Compound & Space group & System & lab value & Theory & Volume per atom [Å³ per atom] \\
\hline
Ag2O & P42/mnm & - & Ag2O (Pn-3m): volume 17.98 Å³/atom (diffraction) & DFT (LDA) & 14.6 \\
LaRh2Cu4 & I4/mmm & - & - & hybrid DFT (HSE06) & 15.4 \\
rock-salt SnTe & - & -1% biaxial strain in the (111) plane & unstrained SnTe (Fm-3m): volume 31.11 Å³/atom (diffraction) & DFT (r2SCAN) & 32.0 \\
LuAl2Si2 & P-3m1 & +1.6% biaxial strain in the (0001) plane & - & r2SCAN+SOC & 19.6 \\